Computed values

At the EAM (force field) level, ZrFe$_{4}$Au in F$\bar{4}$3m (remark: without LO-TO splitting) shows a top optical phonon of 415 cm-1.

At the SevenNet-0+D3(BJ) (machine-learned potential) level, Ga$_{4}$PAsSb$_{2}$ in Pmm2 (-0.75% uniaxial strain along [010]) shows a lowest optical phonon at the zone centre (negative if imaginary) of 50.10 cm⁻¹.

At the DFT (LDA) level, Sc4As3S in Cmmm (+2% biaxial strain in the (001) plane) shows a volume of 19.2 Å³/atom.

According to DFT-PBEsol, SbF$_{3}$ in Cmcm has a mean electronic relative permittivity of 3.442 and a long-wavelength refractive index (mean over directions) of 1.855. As measured, SbF3 (Ama2) has a refractive index of 1.629 (powder, at 589 nm, greatest principal value, grain immersion in white light).